When Ba₃In₂WO₉ (space group P3̄m1) is calculated with r²SCAN, the lattice constant a is 5.891 Å, the cell length c is 7.215 Å, the mass per unit volume is 7.424 g/cm3 and the average nearest-neighbor distance is 2.168 Å.
We ran r²SCAN on PdAuIn₄ (space group P4/mmm) and found that its lattice constant a is 4.542 Å, its cell length c is 6.586 Å, its mass per unit volume is 9.323 g/cm3 and its average nearest-neighbor distance is 2.783 Å.
When Ca₃ZnAl₃Ge₂ (space group P6̄2m) is calculated with r²SCAN, the lattice constant a is 7.024 Å, the cell length c is 4.380 Å, the mass per unit volume is 3.655 g/cm3 and the average nearest-neighbor distance is 2.808 Å.
When CaMgTl2I6 (space group Pm) is calculated with r2SCAN+rVV10, the lattice constant a is 9.041 Å, the b is 4.454 Å, the cell length c is 9.720 Å, the mass per unit volume is 5.277 g/cm3, the average nearest-neighbor distance is 3.056 Å and the cell angle beta (conventional cell) is 96.99 deg.
We ran r²SCAN on In₄N₂PSb (space group P3m1) and found that its lattice constant a is 3.924 Å, its mass per unit volume is 6.021 g/cm3, its average nearest-neighbor distance is 2.339 Å and its minimum first-shell distance around In is 2.168 Å.
We ran HSE06 on double perovskite strontium aluminum tantalate (at 2 GPa) and found that its lattice constant a is 7.758 Å, its mass per unit volume is 6.817 g/cm3, its average nearest-neighbor distance is 2.080 Å, its minimum first-shell distance around Al is 1.907 Å, its longest Al bond length in the first coordination shell is 1.907 Å and its ΔV/V_0 is -1.034 %. As measured, Sr2AlTaO6 (double perovskite, Fm-3m) at ambient pressure has a = 7.791 Å.
We ran r2SCAN+D3(BJ) on Cr₂S₃Se (space group P3m1) (at 2 GPa) and found that its lattice constant a is 3.057 Å, its cell length c is 11.98 Å, its mass per unit volume is 4.778 g/cm3, its average nearest-neighbor distance is 2.292 Å, its minimum first-shell distance around Cr is 2.266 Å and its longest Cr bond length in the first coordination shell is 2.386 Å.
When Si₂CN₄ (space group Aea2) is calculated with r²SCAN, the lattice constant a is 5.468 Å, the b is 13.93 Å, the cell length c is 4.850 Å, the mass per unit volume is 2.234 g/cm3 and the average nearest-neighbor distance is 1.490 Å. When it is measured, a = 5.44, b = 13.58, c = 4.81 Å (powder, diffraction, on the paper's own axes).
When HfSiO4 (space group I41/amd) (+1.5% biaxial strain in the (001) plane) is calculated with r²SCAN, the lattice constant a is 6.681 Å, the cell length c is 5.919 Å, the mass per unit volume is 6.803 g/cm3, the average nearest-neighbor distance is 1.715 Å, the minimum first-shell distance around Hf is 2.155 Å and the longest Hf bond length in the first coordination shell is 2.250 Å. In the lab, unstrained HfSiO4 (zircon type (hafnon), I41/amd) shows a = 6.573 Å (synthetic) and a density of 6.97 g/cm³ (synthetic).
We ran r²SCAN on InGa₃PSb₃ (space group P3m1) (-1% uniaxial strain along [0001]) and found that its lattice constant a is 4.288 Å, its cell length c is 14.05 Å, its mass per unit volume is 5.344 g/cm3, its average nearest-neighbor distance is 2.570 Å, its minimum first-shell distance around Ga is 2.373 Å and its longest Ga bond length in the first coordination shell is 2.657 Å.
We ran r²SCAN on TaVTi₄Ga₂ (space group I4/mmm) (+2% biaxial strain in the (001) plane) and found that its lattice constant a is 6.100 Å, its cell length c is 6.971 Å, its mass per unit volume is 7.206 g/cm3, its average nearest-neighbor distance is 2.773 Å, its minimum first-shell distance around Ga is 2.773 Å and its longest Ga bond length in the first coordination shell is 3.050 Å.
When Zn₃S₂Te (space group P3m1) is calculated with r²SCAN, the lattice constant a is 3.986 Å, the cell length c is 9.769 Å, the mass per unit volume is 4.792 g/cm3, the average nearest-neighbor distance is 2.377 Å, the minimum first-shell distance around Zn is 2.314 Å and the longest Zn bond length in the first coordination shell is 2.636 Å.
When MoPt3 (space group Pmmm) is calculated with r²SCAN, the lattice constant a is 2.769 Å, the b is 3.970 Å, the cell length c is 5.524 Å, the mass per unit volume is 18.63 g/cm3 and the average nearest-neighbor distance is 2.716 Å.
When SrBi₂O₆ (space group P3̄1m) is calculated with r²SCAN, the lattice constant a is 5.585 Å, the cell length c is 5.368 Å, the mass per unit volume is 6.888 g/cm3 and the average nearest-neighbor distance is 2.168 Å. When it is measured, a = 5.541, c = 5.34 Å (diffraction).
We ran r2SCAN+D3(BJ) on laitakarite (Bi₄Se₂S) and found that its lattice constant a is 4.226 Å, its cell length c is 40.65 Å, its mass per unit volume is 8.130 g/cm3, its average nearest-neighbor distance is 2.927 Å, its minimum first-shell distance around Bi is 2.876 Å and its longest Bi bond length in the first coordination shell is 2.997 Å. In the lab, it shows a = 4.225, c = 39.93 Å (laitakarite) and a density of 8.12 g/cm³ (laitakarite).
When Ti4CN3 (space group Cmmm) is calculated with r²SCAN, the lattice constant a is 6.033 Å, the b is 8.526 Å, the cell length c is 3.010 Å, the mass per unit volume is 5.266 g/cm3 and the average nearest-neighbor distance is 2.121 Å.
We ran HSE06 on Cs₂CaMgAs₂ (space group P4̄m2) and found that its lattice constant a is 4.908 Å, its cell length c is 8.515 Å, its mass per unit volume is 3.886 g/cm3, its average nearest-neighbor distance is 3.187 Å and its average distance between Mg and its 4 nearest neighbours is 2.876 Å.
When InAs (space group P4/nmm) is calculated with rVV10, the lattice constant a is 4.679 Å, the cell length c is 4.696 Å, the mass per unit volume is 6.128 g/cm3 and the average nearest-neighbor distance is 2.848 Å. Experiment gives InAs (zincblende, F-43m) a density of 5.7 g/cm³ (298 K).
We ran r²SCAN on B₄P₂AsSb (space group Amm2) (at 10 GPa) and found that its lattice constant a is 3.301 Å, its b is 6.614 Å, its cell length c is 9.408 Å, its mass per unit volume is 4.881 g/cm3, its average nearest-neighbor distance is 1.982 Å and its minimum first-shell distance around Sb is 2.133 Å.
When MgHg₄STe₄ (space group I4̄m2) (+0.75% biaxial strain in the (001) plane) is calculated with r²SCAN, the lattice constant a is 4.602 Å, the cell length c is 31.38 Å, the mass per unit volume is 6.840 g/cm3, the average nearest-neighbor distance is 2.762 Å, the minimum first-shell distance around Te is 2.794 Å and the longest Te bond length in the first coordination shell is 2.847 Å.
We ran r²SCAN on Au₄Si (space group I4̄2m) and found that its lattice constant a is 5.705 Å, its cell length c is 5.537 Å, its mass per unit volume is 15.04 g/cm3 and its average nearest-neighbor distance is 2.493 Å.
When MnCd₃O₄ (space group Pmmm) is calculated with r²SCAN, the lattice constant a is 3.260 Å, the b is 4.671 Å, the cell length c is 6.575 Å, the mass per unit volume is 7.565 g/cm3 and the average nearest-neighbor distance is 2.281 Å.
We ran r²SCAN on ThCr2Si2-type SrCo₂Si₂ (space group I4/mmm) and found that its lattice constant a is 3.904 Å, its cell length c is 10.86 Å, its mass per unit volume is 5.252 g/cm3, its average nearest-neighbor distance is 2.432 Å, its minimum first-shell distance around Sr is 3.197 Å and its longest Sr bond length in the first coordination shell is 3.343 Å. In the lab, it shows a = 3.974 Å (powder X-ray diffraction).
When ZrMnCoGe (space group F-43m) is calculated with HSE06, the lattice constant a is 5.986 Å, the mass per unit volume is 8.599 g/cm3, the average nearest-neighbor distance is 2.592 Å, the minimum first-shell distance around Zr is 2.592 Å and the longest Zr bond length in the first coordination shell is 2.592 Å.
We ran HSE06+D3 on HfRuI₆ (space group P3̄1m) (-1.5% biaxial strain in the (0001) plane) and found that its lattice constant a is 7.247 Å, its cell length c is 6.488 Å, its mass per unit volume is 5.858 g/cm3, its average nearest-neighbor distance is 2.725 Å, its minimum first-shell distance around Ru is 2.712 Å and its longest Ru bond length in the first coordination shell is 2.712 Å.
When Ag2CuVTe4 (space group P-42m) is calculated with HSE06, the lattice constant a is 6.447 Å, the cell length c is 6.060 Å, the mass per unit volume is 5.541 g/cm3, the average nearest-neighbor distance is 2.604 Å and the average distance between Ag and its 4 nearest neighbours is 2.749 Å.
When Lu₂PbI₂ (space group R3̄m) (-1.5% biaxial strain in the (0001) plane) is calculated with r2SCAN+D3(BJ), the lattice constant a is 4.250 Å, the cell length c is 31.80 Å, the mass per unit volume is 8.124 g/cm3, the average nearest-neighbor distance is 3.022 Å, the minimum first-shell distance around Pb is 2.964 Å and the longest Pb bond length in the first coordination shell is 2.964 Å.
We ran r²SCAN on germanium ditelluride (space group Fdd2) (+3% biaxial strain in the (001) plane) and found that its lattice constant a is 13.98 Å, its b is 26.73 Å, its cell length c is 7.622 Å, its mass per unit volume is 4.586 g/cm3, its average nearest-neighbor distance is 2.607 Å and its minimum first-shell distance around Ge is 2.600 Å.
When Sr₃PdAs₄ (space group Immm) (+1.2% biaxial strain in the (001) plane) is calculated with r²SCAN, the lattice constant a is 4.842 Å, the b is 5.895 Å, the cell length c is 15.51 Å, the mass per unit volume is 5.019 g/cm3, the average nearest-neighbor distance is 2.769 Å and the minimum first-shell distance around Pd is 2.513 Å.
When MgScNO (space group P4/mmm) is calculated with r²SCAN, the lattice constant a is 3.112 Å, the cell length c is 4.366 Å, the mass per unit volume is 3.899 g/cm3, the average nearest-neighbor distance is 2.183 Å and the average distance between O and its 6 nearest neighbours is 2.195 Å.
When Sc₂AsSe (space group P4/mmm) is calculated with r²SCAN, the lattice constant a is 3.870 Å, the cell length c is 5.465 Å, the mass per unit volume is 4.947 g/cm3 and the average nearest-neighbor distance is 2.733 Å.
We ran r²SCAN on CsHSe (space group P21/m) and found that its lattice constant a is 4.976 Å, its b is 5.642 Å, its cell length c is 7.520 Å, its mass per unit volume is 3.435 g/cm3, its average nearest-neighbor distance is 2.086 Å and its cell angle beta (conventional cell) is 102.9 deg.